Within rev-vdW-DF2, a sheet of Ge2SSe [P21/m] (4 layers) is found to have an average distance from each atom to its closest neighbor of 2.487 Å, a thickness excluding van der Waals radii of 18.93 Å and an average interlayer spacing of 5.412 Å.
The (001) surface of B1 niobium carbide (d_slab = 9.0 Å) was studied in GGA-PBE, where its surface energy equals 1.4 J/m². Experiment gives NbC (Fm-3m) a mean surface energy of 2.35 J/m².
Within GGA-PBE, the (11-20) surface of tin monophosphide (SnP) [P-3m1, no. 164] (d_slab = 4.2 Å) (remark: doubtful: the gap is so narrow that the bands may be crossed or inverted) is found to have a theoretical lowest direct band-gap energy E_dir of 0.082 eV.
The (11-20) surface of LaLuO3 [P3m1] (3.8 Å film) was studied in GGA-PBEsol, where its CBM depth below vacuum equals 1.6 eV.
Within rev-vdW-DF2, neutral V_C (site 2 of 4) in C4NbSi3 [R3m, no. 160] (32-atom cell, chemical potentials of the pure elements) (remark: doubtful: it includes the strain energy of another functional's geometry) is found to have an energy of formation of 0.8 eV.
Within r²SCAN, nickel metaphosphate (NiP2O6) [P-31m, no. 162] (remark: not the ground state) is found to have a net magnetic moment μ of 0.2 μB per atom.
Ni2SbTe2 [P63/mmc, no. 194] was studied in rev-vdW-DF2, where its cell volume per atom equals 21 A^3/atom. When it is measured, the volume is 20.63 Å³/atom (diffraction).
Within DFT-LDA, neutral V_O (3-fold site) in Be3O4Sr [P-62c, no. 190] (48-atom cell, chemical potentials of the pure elements) (remark: doubtful: it includes the strain energy of another functional's geometry) is found to have an energy of formation of 7.8 eV.
Within SevenNet-l3i5 (machine-learned potential), neutral H_i in yttrium niobate (YNbO4) [P2/c, no. 13] (24-atom cell, chemical potentials of the pure elements) is found to have an energy of formation of 1.2 eV.
A sheet of Pt3SeS5 was studied in HSE (remark: doubtful), where its CBM depth below vacuum equals 4.5 eV.
Neutral O_i in ordered Ge0.25Si0.75O2 [Cmmm, no. 65] (24-atom cell, chemical potentials of the pure elements) was studied in MACE-MPA-0 (machine-learned potential), where its energy of formation equals 4.6 eV.
Within DFT-LDA, Al3As2Ga2InP4 [Cm, no. 8] (remark: doubtful: it includes the strain energy of another functional's geometry) is found to have a formation energy from the elements of -0.4 eV atom⁻¹.
The (110) surface of zinc-blende magnesium selenide (d_slab = 4.2 Å) was studied in GGA-PBE, where its CBM depth below vacuum equals 3.3 eV.
Within GGA-PBE, Cu3Ga [P63/mmc, no. 194] is found to have a formation energy from the elements of -0.1 eV atom⁻¹.
Within PET-OMat-S (machine-learned potential), Fe2MnNi [P4/mmm, no. 123] is found to have a lowest zone-centre optic mode frequency (negative when imaginary) of 154.4 cm⁻¹.
Within GGA-PBEsol, ordered CsIn0.5Al0.5BrCl2 [I4/mmm, no. 139] is found to have an electron effective mass m* of 0.38 m_0.
Within r²SCAN, the (100) surface of Ni2MnGa [I4/mmm] (3.7 Å film) is found to have an E_vac − E_F of 4.3 eV.
Neutral V_W in CrMoN4W2 [P-3m1, no. 164] (simulation box of 32 atoms) was studied in WC (remark: doubtful: differences from other cells or methods may come from unequal k-meshes, smearings or other settings), where its D(E) averaged from about 0.4 eV below to about 0.4 eV above E_F equals 0.502 states/eV per atom, its net μ_spin per cell equals 0.004 μB and its maximum atom-resolved spin moment equals 0.001 μB.
Within HSE, an atomically thin sheet of GeSb2Se4 [R3m, no. 160] (layer number N = 1) (remark: doubtful) is found to have an ionization energy of 5.0 eV.
The (100) surface of FeLiP [P4/nmm, no. 129] (d_slab = 5.5 Å) was studied in PET-OMat-S (machine-learned potential), where its surface energy equals 1.5 J/m².
Within r²SCAN+D3(BJ), Br substituting for Se in Ta2Se [P4/nmm] (1 in 8) is found to have a D(E) averaged from about 0.4 eV below to about 0.4 eV above E_F of 0.527 states/eV per atom.
Within PBE+D3(BJ), Al5Ga3Te3Se3S2 [Pm] is found to have a formation energy from the elements of -0.5 eV atom⁻¹.
Within rev-vdW-DF2, ordered Sn0.25Ge0.75O2 [P2, no. 3] is found to have a cell volume per atom of 10 A^3/atom.
Within HSEsol, the (010) surface of CaO5Ti2 [Pmmn, no. 59] (d_slab = 17.6 Å) is found to have a theoretical bandgap energy of 4.5 eV.